Computed values

compound & symmetry & case & theory & remark & result & lab value \\
\hline
LiPb2O6I & Fm-3m & - & PBE & - & lattice constant a 8.081 Å; density 8.110 g/cm³; mean distance to the nearest neighbour 2.118 Å; shortest distance from O to its first shell of neighbours 1.903 Å; longest distance from O to its first shell of neighbours 2.137 Å & - \\
PtHfSi$_{2}$ & No. 31 & - & PBEsol & - & lattice constant a 4.076 Å; lattice constant b 5.696 Å; lattice constant c 5.241 Å; density 11.73 g/cm³; mean distance to the nearest neighbour 2.573 Å & - \\
Lu4IrAuAg2 & R-3m & -1.2% uniaxial strain along [0001] & PBEsol & - & lattice constant a 4.877 Å; lattice constant c 23.47 Å; density 13.44 g/cm³; mean distance to the nearest neighbour 2.888 Å; shortest distance from Ag to its first shell of neighbours 2.901 Å; longest distance from Ag to its first shell of neighbours 3.456 Å & - \\
Ru$_{2}$Ba$_{2}$N$_{3}$F$_{3}$ & No. 42 & - & PBE & - & lattice constant a 7.755 Å; lattice constant c 7.257 Å; density 4.888 g/cm³; mean distance to the nearest neighbour 2.230 Å; shortest distance from Ru to its first shell of neighbours 1.742 Å; longest distance from Ru to its first shell of neighbours 1.862 Å & - \\
Pt$_{3}$PdSiGe$_{3}$ & No. 6 & (010) plane strained biaxially by -1.6% & PBEsol & - & lattice constant a 5.601 Å; lattice constant b 3.717 Å; lattice constant c 5.997 Å; density 12.47 g/cm³; mean distance to the nearest neighbour 2.460 Å; shortest distance from Pd to its first shell of neighbours 2.476 Å & - \\
Co3ZnF8 & P2/m & +1.5% uniaxial strain along [010] & PBE & - & lattice constant a 4.708 Å; lattice constant b 3.270 Å; lattice constant c 9.416 Å; density 4.516 g/cm³; mean distance to the nearest neighbour 2.024 Å; shortest distance from F to its first shell of neighbours 2.016 Å & - \\
CuLaOS & No. 129 & (001) plane strained biaxially by -1% & PBEsol & - & lattice constant a 3.897 Å; lattice constant c 8.473 Å; density 6.467 g/cm³; mean distance to the nearest neighbour 2.354 Å; shortest distance from S to its first shell of neighbours 2.376 Å; longest distance from S to its first shell of neighbours 2.376 Å & unstrained CuLaOS (P4/nmm): a = 3.996, c = 8.517 Å (diffraction); unstrained CuLaOS (P4/nmm): density 6.14 g/cm³ (measured density) \\
Al$_{12}$MoNbTi$_{2}$ & No. 47 & - & PBEsol & - & lattice constant a 3.803 Å; lattice constant b 7.602 Å; lattice constant c 8.514 Å; density 4.105 g/cm³; mean distance to the nearest neighbour 2.684 Å; shortest distance from Ti to its first shell of neighbours 2.682 Å & - \\
ZrTe$_{2}$ & - & 2D slab & PBE & - & lattice constant a 3.958 Å; mean distance to the nearest neighbour 2.911 Å; height between the outermost atoms 3.607 Å; shortest distance from Te to its first shell of neighbours 2.911 Å; longest distance from Te to its first shell of neighbours 2.911 Å & - \\
Si$_{2}$GeSn & No. 8 & uniaxially strained by -1% along [100] & PBEsol & - & lattice constant a 17.54 Å; lattice constant b 4.015 Å; lattice constant c 8.266 Å; density 4.356 g/cm³; mean distance to the nearest neighbour 2.428 Å; shortest distance from Si to its first shell of neighbours 2.331 Å & - \\
γ-FeTiH$_{2}$ & No. 65 & - & PBEsol & doubtful & lattice constant a 6.042 Å; lattice constant b 6.920 Å; lattice constant c 2.758 Å; density 6.092 g/cm³; mean distance to the nearest neighbour 1.819 Å & FeTiH2 (phase not stated): density 5.47 g/cm³ \\
TaNbN2 & Imm2 & +1.6% biaxial strain in the (001) plane & PBEsol & - & lattice constant a 2.977 Å; lattice constant b 5.822 Å; lattice constant c 5.029 Å; density 11.50 g/cm³; mean distance to the nearest neighbour 2.222 Å; shortest distance from Nb to its first shell of neighbours 2.222 Å & - \\
KLaNbRuO6 & F-43m & - & PBEsol & - & lattice constant a 7.886 Å; density 6.339 g/cm³; mean distance to the nearest neighbour 2.131 Å; shortest distance from Nb to its first shell of neighbours 1.966 Å; longest distance from Nb to its first shell of neighbours 1.966 Å & - \\
TbNi5Hg & R-3m & - & PBE & - & lattice constant a 4.868 Å; lattice constant c 29.53 Å & - \\
HfZrN2 & P-6m2 & - & PBEsol & - & lattice constant a 3.142 Å; lattice constant c 5.412 Å; density 10.69 g/cm³; mean distance to the nearest neighbour 2.256 Å & - \\
sinoite (Si$_{2}$N$_{2}$O) & - & (001) plane strained biaxially by -3% & PBEsol & - & lattice constant a 8.663 Å; lattice constant b 5.355 Å; lattice constant c 4.891 Å; density 2.933 g/cm³; mean distance to the nearest neighbour 1.661 Å; shortest distance from O to its first shell of neighbours 1.624 Å & Si2N2O (Cmc21): a = 8.891, b = 5.478, c = 4.83 Å (diffraction, on the paper's own axes); unstrained Si2N2O (orthorhombic, Cmc21): density 2.81 g/cm³ (theoretical (full) density) \\